First-principles data

HfSeTe (P3m1), 2D sheet, 3 layers by LDA (remark: doubtful) => work function φ 5.1 eV
IrCoCdSi (110) (P4mm), 8.0 Å film by PBEsol => work function φ 4.8 eV
marcasite-type CuSe2 (100), 5.0 Å film by LDA => work function φ 5.1 eV
NiAs-type SnCu (10-10) (P6_3/mmc), 7.1 Å film by r2SCAN => work function φ 4.3 eV
TiNbRu2 (110) (Fm-3m), 8.8 Å film by PBE => work function φ 4.4 eV
TaNbN2 (P-6m2), (11-20) surface, 7.3 Å film by vdW-DF-cx => work function φ 3.9 eV
TiTaGe2Si2 (110) (F222), 6.3 Å film by PBEsol => work function φ 4.7 eV
NbWO4, (100)-oriented film, about 10 Å thick ({110} on the underlying tetragonal axes) by PBEsol+D3(BJ)-ATM+SOC => work function φ 4.6 eV
WCu (010) (Cmme), 8.2 Å film by PBE => work function φ 4.5 eV
MgIn5 (P-62m), (10-10) surface, 20.2 Å film by PBE => work function φ 3.9 eV
TiW (001) (P2_1/m), 5.1 Å film by r2SCAN => work function φ 3.4 eV
osbornite (TiN), (110) face, 4.5 Å film by PBE => work function φ 3.2 eV; vs experiment: TiN (Fm-3m): work function = 4.6 eV
Al2Cd, (100) film, about 9 Å thick ({110} on the underlying cubic axes) by PBE => work function φ 3.9 eV
Zr4CN3 (010) (C2/m), 8.1 Å film by rVV10 => work function φ 3.2 eV
Ca2CuO2Cl2 (100) (I4/mmm), 3.8 Å film by PBEsol => work function φ 5.4 eV
Sb4AsTe4Br, neutral point defect V_Te (site 2 of 4) in a sheet, 20-atom cell by r2SCAN (remark: doubtful) => work function φ 5.0 eV
Sb2STe2 (R3m), 2D sheet, 3 layers by PBEsol+D3(BJ) (remark: doubtful) => work function φ 3.8 eV; vs experiment: Sb2STe2 (R-3m): work function = 5 eV (single crystal, (0001) face, two-photon photoemission)
Sn2WCrS8 (Pmm2), 2D sheet, 2 layers by optB88-vdW (remark: doubtful) => work function φ 3.9 eV
Pt2Al3 (P-3m1), (10-10) surface, 7.3 Å film by PBE => work function φ 4.7 eV
MgCuAl2 (Cmcm), (001) surface, 10.6 Å film by PBEsol => work function φ 4.2 eV
ZrN, (10-10)-oriented film, about 8 Å thick by r2SCAN => work function φ 4.0 eV
In6Al (C2/m), (001) surface, 9.4 Å film by r²SCAN+D3(BJ)-ATM => work function φ 4.1 eV
Co2AlSi2 (P-3m1), (0001) surface, 13.9 Å film by PBE => work function φ 5.0 eV
PdNb2S6, neutral point defect V_S (site 2 of 3) in a sheet, 27-atom cell by PBEsol => work function φ 5.7 eV
hcp Tl (0001), 11.1 Å film by PBEsol => work function φ 3.5 eV; vs experiment: Tl (P63/mmc): work function = 3.68 eV (photoelectric)
Pd4Ni2Si3 (Amm2), (010) surface, 15.9 Å film by r2SCAN => work function φ 4.7 eV
Hf3TiNb2N6 (100) (C2/m), 20.0 Å film by RPBE => work function φ 2.1 eV
FeAl (Pm-3m), (110) surface, 10.2 Å film by PBE+rVV10L => work function φ 4.6 eV
TiSSe, neutral Ti vacancy in a sheet, 36-atom cell by PBEsol (remark: doubtful) => work function φ 5.9 eV
TiMoSi2, (100)-oriented film, about 8 Å thick (on the ordered crystal's own axes), with Zr for the outermost Ti by r2SCAN => work function φ 3.8 eV
W2MoSi6 (C222), (001) surface, 6.6 Å film by LDA => work function φ 4.7 eV
Co2PdNi (110) (Pmmm), 8.3 Å film by PBEsol => work function φ 5.1 eV